NaCrGe2O6 (C2/c): theory against experiment

Curie-Weiss temperature. Calculations give 23 K with r2SCAN+U. Experiment gives 11.8 K (from the magnetic susceptibility, on a polycrystal).

Curie temperature. Calculations give 11 K with r2SCAN+U. In the lab it is 6 K (by magnetometry, on a powder).

Volume. Calculations give 12.02 Å³/atom with PBE+U, 11.43 Å³/atom with r2SCAN+U, 11.9 Å³/atom with PBE, 11.42 Å³/atom with r2SCAN and 11.24 Å³/atom with r2SCAN+rVV10. Measurements give 11.41 Å³/atom (295 K, diffraction).